Computed values

CuZn<sub>3</sub> (Pmmm) | r²SCAN | density 8.164 g/cm³ | mean distance to the nearest neighbour 2.601 Å | lattice constant a 2.784 Å | lattice constant b 3.520 Å | lattice constant c 5.390 Å | mean distance from the Zn site to its 12 nearest neighbours 2.665 Å
PbMgSnS3 (P3m1), on the lattice of PbCdSnS3 | HSE03 | calculated band gap 0.63 eV
GaH<sub>4</sub>InNa<sub>2</sub> (Amm2) | GGA-PBEsol (remark: without LO-TO splitting) | top optical phonon 1616 cm⁻¹
FK<sub>3</sub>Te (Pm-3m) | r²SCAN | density 3.017 g/cm³ | mean distance to the nearest neighbour 2.846 Å | lattice constant a 5.256 Å | mean distance from the K site to its 2 nearest neighbours 2.628 Å [experimental value: a = 5.255 Å (powder X-ray diffraction)]